- Mg2CaCl6 (C2/m): PET-OMAD-S+D3(BJ) (machine-learned potential) lowest ω_opt(Γ) (< 0 if imaginary) 54.80 cm⁻¹
- rhombohedral ZrMg₂GeO₆ (R3): AM05 (remark: doubtful) hole conductivity effective mass (directional harmonic mean) 4.367 m_e
- Ca2MgPdHg (Imm2): DFT (LDA) near-Fermi-level density of states (DOS, window half-width ≈ 0.2 eV) 0.575 states/eV per atom
- Fe2Co3Ag3 (P4mm): LAK near-Fermi-level density of states (DOS, window half-width ≈ 0.2 eV) 0.599 states/eV per atom, maximum local spin moment 3.212 Bohr magnetons
- rock-salt ScN: DFT-PBEsol cell volume per atom 11.2 Å3/atom; vs measured: volume 11.39 Å³/atom (diffraction)
- InAgRb₂Cl₆ double perovskite, -1.5% biaxial (001) strain at constant perpendicular cell length: HSE06@PBE calculated smallest direct gap 2.254 eV
- monoclinic Fe₂Tl₂O₃ (P2₁/c): PBE+U enthalpy of formation -1.07 eV per atom
- orthorhombic Mo₃WS₈ (Pmm2): r²SCAN+D3(BJ) hole conductivity effective mass (directional harmonic mean) 0.709 m_e
- Pt₃TeSSe₄, two-dimensional structure, uniaxial strain εxx = +1.6%, x ∥ shortest lattice vector: DFT-PBEsol lattice constant a 3.770 angstrom, lattice parameter b 19.19 angstrom, mean nearest-neighbour distance 2.478 angstrom, thickness between the outermost atoms 2.905 angstrom, shortest center-to-vertex distance in the Pt coordination polyhedron 2.390 angstrom, maximum first-shell bond length around platinum 2.635 angstrom
- trigonal CrZrHfN₃ (P3m1): MACE-MPA-0 (machine-learned potential) elastic tensor component C44 112.7 GPa, Poisson's ratio (Voigt–Reuss–Hill average) 0.291, longitudinal sound speed in the polycrystalline material 6.361 km s⁻¹, transverse sound velocity vt of the polycrystalline aggregate 3.452 km s⁻¹, Debye temperature from elastic constants 520.5 K
- 10H-ZnS, pressure: 1.5 GPa: r²SCAN+D3(BJ)-ATM CBM effective mass 0.20 m_e; vs measured: ZnS (phase not stated) at ambient pressure: electron mass 0.28 m_e (300 K)
- orthorhombic TiSi₃O₈ (C222): PW91 CBM effective mass 3.40 m_e
- HfZr4N5 (Immm), at 4 GPa: optB88-vdW near-Fermi-level density of states (DOS, window half-width ≈ 0.2 eV) 0.312 states/eV per atom
- PbGe3Se8 (Cmmm): DFT-PBEsol enthalpy of formation 0.09 eV per atom
- trigonal Cd₃S₂Se (P3m1): Stillinger-Weber (force field) VRH shear modulus G 37.68 GPa, modulus of elasticity (Hill average) 93.06 GPa, elastic tensor component C11 111.5 GPa, elastic tensor component C12 33.80 GPa, elastic tensor component C13 30.11 GPa, elastic tensor component C33 115.2 GPa
- TaNbN2 (P321), +0.75% uniaxial strain along [1-100]: SevenNet-l3i5 (machine-learned potential) cell volume per atom 11.7 Å3/atom
- In3GaP2As2 (Pmm2): PET-MAD-S 1.6 (machine-learned potential) enthalpy of formation -0.38 eV per atom
- hexagonal V₄C₃Si (P6₃/mmc): DFT-PBEsol compression modulus 258 GPa
- tetragonal Cu₄CsSe₃ (P4/mmm): revPBE cell volume per atom 22.7 Å3/atom
- beta-PbLi (Pm-3m): r²SCAN+rVV10 calculated energy gap 0.00 eV
- tetragonal NiCo₅Fe₄ (P4/mmm), uniaxially strained by -3% along [100]: DFT-PBEsol near-Fermi-level density of states (DOS, window half-width ≈ 0.2 eV) 0.883 states/eV per atom, spin polarization near EF -66.07 %, maximum local spin moment 2.672 Bohr magnetons, strain energy 4.556 meV per atom, uniaxial normal stress (compression negative) -4.636 GPa
- monoclinic TiW₂HfO₈ (Pm): PET-OMat-S (machine-learned potential) (remark: doubtful: it relaxed to a cell whose proportions differ from the given one's by over 8%) lowest ω_opt(Γ) (< 0 if imaginary) -246.3 cm⁻¹
- tetragonal Al₄PbCaSe₈ (P422): DFT-PBE calculated smallest direct gap 2.650 eV
- trigonal InGaN₂ (P3m1): DFT-PBEsol calculated energy gap 0.30 eV; vs measured: In0.5Ga0.5N (alloy, wurtzite, P63mc): band gap 1.75 eV (film, 295 K, optical absorption)